- SnSb (P63/mmc): r2SCAN+rVV10 energy of formation 0.03 eV per atom
- Sn2As3P (Pbam): perturbation theory (r2SCAN) electronic permittivity, as AMSET was given it 13.7
- Mg3HfNi8Ga4 (P-6m2): r2SCAN, at 300 K with vibrations volume at 300 K with vibrations by r2SCAN 14.09 Å³ per atom
- AgInTeSe (I2_12_12_1), temperature: 300, mass of: Se, mass: 127.6: Boltzmann equation in r2SCAN, with Se's mass set to 127.6 mean lattice thermal conductivity at 300 K by the Boltzmann equation in r2SCAN, with one element's mass changed 0.91 W/(m K), lattice thermal conductivity in its best direction at 300 K by the Boltzmann equation in r2SCAN, with one element's mass changed 0.93 W/(m K), lattice thermal conductivity in its worst direction at 300 K by the Boltzmann equation in r2SCAN, with one element's mass changed 0.88 W/(m K), ratio of the best direction's lattice thermal conductivity to the worst's at 300 K by the Boltzmann equation in r2SCAN, with one element's mass changed 1.06, mean lattice thermal conductivity with one isotope of each element at 300 K by the Boltzmann equation in r2SCAN, with one element's mass changed 0.91 W/(m K), mean width of the phonons, as a share of their frequency, at 300 K by the Boltzmann equation in r2SCAN, with one element's mass changed 6.46 %
- Ca2YN2 (P-3m1): DFT-PBEsol resistivity at 300 K of a square wire 8 nm wide 29.3 μΩ cm
- NaGaGeAs2 (R3m), temperature: 300: r2SCAN+rVV10 lattice thermal conductivity along c at 300 K by the Boltzmann equation in r2SCAN 1.88 W/(m K)
- SnIF (P4/nmm): MS2 density 5.45 g/cm³
- beryllium diphosphide (P2_1/c), carriers: electrons: full matrix elements in PBEsol, on HSE06's bands electron mobility from full matrix elements 410 cm²/(V s)
- Bi2ZrTiO7 (P4_1): r2SCANh theoretical band gap 3.84 eV
- BaSbSe2F (Pmn2_1): r2SCAN+rVV10 density 5.39 g/cm³, energy above competing phases 25 meV/atom, cohesive energy 4.18 eV/atom
- In4Se3S2 (C2/m): r2SCAN+rVV10 volume 24.3 Å³ per atom
- YBiV2O8 (I-4): DFT (r2SCAN) shear modulus 57.1 GPa, Young's modulus 152 GPa
- digadolinium carbide (P-3m1): DFT (r2SCAN) largest atomic moment 7.10 μB, magnetisation 2.62 T, size of the spin polarisation at Fermi level 84 %, lead of parallel spins over the best other order 90 meV per magnetic atom [lab value: Gd2C (anti-CdCl2-type layered rhombohedral, R-3m): saturation moment per atom 5.2 μB (single crystal, 2 K, vibrating sample magnetometry)]
- RaTiO3 (P4mm): DFT (r2SCAN) volume 13.9 Å³ per atom
- Ag2Hg5GeS8 (Cm): r2SCAN+rVV10 density 6.71 g/cm³, cohesive energy 2.62 eV/atom
- La6YCd (R32): a learned potential, harmonic, on a structure that the potential relaxed and DFT didn't lowest optical phonon at Γ (negative if imaginary) by a learned potential 7 cm⁻¹, highest phonon at Γ without the LO shift by a learned potential 120 cm⁻¹, lowest phonon among the waves that double the cell (negative if imaginary) by a learned potential 29 cm⁻¹, most imaginary phonon (negative, or 0 if there is none) by a learned potential 0 cm⁻¹, top of the phonon spectrum by a learned potential 123 cm⁻¹, mean phonon frequency by a learned potential 73 cm⁻¹
- vanadyl arsenate (C2): r2SCAN+U volume 12.2 Å³ per atom [lab value: VO(AsO4) (P21/c): volume 11.92 Å³/atom (298 K, diffraction)]
- Cd4Mn5SbTe8 (I-4m2), (332) surface: r2SCAN+rVV10 surface energy 0.45 J/m²
- boron nitride (P6_3/mmc), carriers: holes: full matrix elements in PBEsol, on HSE06's bands hole mobility from full matrix elements 130 cm²/(V s)
- InGaTe5 (P-42c), temperature: 300: Boltzmann equation in PET-MAD, on a structure that the potential relaxed and DFT didn't share of the lattice thermal conductivity that is tunnelling between modes at 300 K by the Boltzmann equation in a learned potential 5.73 %, share of the heat-carrying phonons' scattering that is by four-phonon collisions at 300 K by the Boltzmann equation in a learned potential 10.1 %, free path beyond which half of the heat is carried at 300 K by the Boltzmann equation in a learned potential 19.9 nm, lattice thermal conductivity along a at 300 K by the Boltzmann equation in a learned potential 1.04 W/(m K), lattice thermal conductivity along b at 300 K by the Boltzmann equation in a learned potential 1.04 W/(m K), lattice thermal conductivity along c at 300 K by the Boltzmann equation in a learned potential 2.04 W/(m K)
- germanium monoselenide (R-3m): HSE06 with spin-orbit coupling theoretical band gap 0.23 eV [lab value: GeSe (Pnma): band gap 1.08 eV (indirect)]
- CrTiVO6 (Pc): r2SCAN+U bulk modulus 174 GPa
- ZrBeSi (P6_3/mmc): DFT (r2SCAN) phonon-limited resistivity at 300 K along the best direction 13.72 μΩ cm, ratio of the highest to the lowest resistivity by direction 1.09, phonon-limited resistivity at 77 K by Ziman's formula in r2SCAN 1.23 μΩ cm, rise of the phonon-limited resistivity with temperature at 300 K in r2SCAN 0.436 % per K, Drude lifetime of the electrons at 300 K in r2SCAN 49.5 fs, plasma energy in r2SCAN 2.61 eV
- Mg6Au3Sn (P4/mmm): DFT-PBEsol net moment 0.00 μB per atom
- (1 0 1)-oriented DyPtAl surface (Pnma): DFT (r2SCAN) work function 3.12 eV
- BaCaTaN3 (Cc), pair: Ba Ca: PET-MAD, in a cluster expansion on structures that the potential relaxed and DFT didn't ordering energy by a learned potential's cluster expansion 26 meV per atom
- CaGe3Se4 (R3): B3LYP static permittivity 16.6
- Ta9MnFe10Sb10 (P-4m2): DFT (r2SCAN) resistivity times mean free path 334.1 10⁻¹⁶ Ω m², resistivity times mean free path, along the best axis 222.8 10⁻¹⁶ Ω m², spin polarisation of the current, negative for the minority spin 100 %
- FeNiSi2 (P21), double counting: fixed, bands: r2scan, kelvin: 600, wavelength: 5000: r2SCAN+DMFT at 600 K with a fixed double counting paramagnet's gap in DMFT's optics 0.0 eV, reflectance at 5000 nm by DMFT 60 %, absorption coefficient at 5000 nm by DMFT 6.3 per μm, weight of the conductivity under 0.5 eV by DMFT, as a share of the bands' 94 %, solar absorptance of a flat surface by DMFT 52 %, daylight transmittance of a metal's 10 nm film by DMFT 24 %
- Y2Mo2O7 (I4_1/a): r2SCAN+U shear modulus 92 GPa, Young's modulus 239 GPa
- CaPb4Te5 (I4/m): r2SCAN+rVV10 density 7.39 g/cm³, energy above competing phases 9 meV/atom, cohesive energy 3.48 eV/atom
- (10-10)-oriented magnesium polonide surface (P6_3/mmc): r2SCAN+rVV10 surface energy 0.48 J/m²